Sc2AlN3 (scandium aluminum nitride) (Cmc2_1) by DFT (PBEsol) => compression modulus 170 GPa
Co4Mo2NbHfSi4 (Pm) by SevenNet-l3i5 (machine-learned potential) => compression modulus 210 GPa
ordered Mg0.5Cd0.5Se0.25Te0.75 (C2) by DFT (PBEsol) => compression modulus 41 GPa
CoNiTi2O6 (cobalt nickel titanium oxide) (R3) by rigid-ion Morse (force field) (remark: not the ground state) => compression modulus 165 GPa
TiBiFe2O6 (titanium bismuth iron oxide) (R3) by SevenNet-l3i5 (machine-learned potential) (remark: not the ground state) => compression modulus 131 GPa
Hg4SeS3 (P-43m) by PET-MAD-S 1.6 (machine-learned potential) => compression modulus 52 GPa
Ti3Co2NiGe3 (titanium cobalt nickel germanide) (Amm2) by SevenNet-0 (machine-learned potential) => compression modulus 159 GPa
ordered InSe0.5S0.5 (P-3m1) by SevenNet-0+D3(BJ) (machine-learned potential) => compression modulus 36 GPa
indium (I4/mmm) by DFT (PBEsol) => compression modulus 45 GPa; vs experiment: bulk modulus 39.3 GPa (298 K)
NbV2C3 (Immm) by PET-MAD-S 1.6 (machine-learned potential) => compression modulus 249 GPa
ordered CuCl0.5I0.5 (Pmc2_1) by PET-OMAD-S (machine-learned potential) => compression modulus 54 GPa
ordered Ge2Sn0.5Si0.5N4 (R3m) by DFT (PBEsol) => compression modulus 231 GPa
Pd5Pt3Ge4Si4 (Cm) by PET-OMAD-S (machine-learned potential) => compression modulus 156 GPa
HgGeSe2 (Pmn2_1) by DFT (PBE) (remark: doubtful: it relaxed to a cell whose proportions differ from the given one's by over 8%) => compression modulus 22 GPa
CoAuSi2 (cobalt gold silicide) (Pmn2_1) by PET-OMat-S (machine-learned potential) => compression modulus 144 GPa
Fe3Ru intermetallic (Pm-3m) by DFT (PBEsol) (remark: doubtful) => compression modulus 322 GPa
platinum (Fm-3m) by DFT (PBE) => compression modulus 250 GPa; vs experiment: bulk modulus 288.4 GPa (extrapolated to 0 K)
ordered Mg0.5Zn0.5SiO3 (R3) by SevenNet-0 (machine-learned potential) => compression modulus 178 GPa
ordered Ga0.5Al0.5As0.5Sb0.5 (R3m) by DFT-LDA => compression modulus 64 GPa
ordered Si1.5Sn0.5C (Cmc2_1) by MACE-MPA-0 (machine-learned potential) => compression modulus 125 GPa
ordered GaP0.25As0.5Sb0.25 (P-42m) by DFT (PBEsol) => compression modulus 67 GPa
ordered Ba0.5Sr0.25Ca0.25TiO3 (I4/mmm) by MACE-MPA-0 (machine-learned potential) => compression modulus 174 GPa
Cd2AsCl (P3m1) by DFT (PBEsol) => compression modulus 32 GPa
ZrPtSi2 (zirconium platinum silicide) (Pmn2_1) by DFT-LDA => compression modulus 180 GPa
ordered Cd0.5Hg0.5Te (P-4m2) by PET-MAD-S 1.6 (machine-learned potential) => compression modulus 38 GPa
ordered Sn0.5Si0.5O2 (Pmmm) by SevenNet-0+D3(BJ) (machine-learned potential) => compression modulus 226 GPa
Yb4S3O (Pm-3m) by MACE-MPA-0 (machine-learned potential) => compression modulus 64 GPa
Hf2TiC3 (hafnium titanium carbide) (P-3m1) by DFT (PBEsol) => compression modulus 248 GPa
HfSnO4 (Pmn21) by MACE-MPA-0+D3(BJ) (machine-learned potential) => compression modulus 200 GPa
Na6CuAgO4 (sodium copper silver oxide) (R-3) by MACE-MPA-0 (machine-learned potential) => compression modulus 41 GPa
B1 yttrium antimonide by r2SCAN meta-GGA => compression modulus 64 GPa; vs experiment: bulk modulus 58 GPa
LiCuAgTeS3I (P1) by SevenNet-0 (machine-learned potential) => compression modulus 27 GPa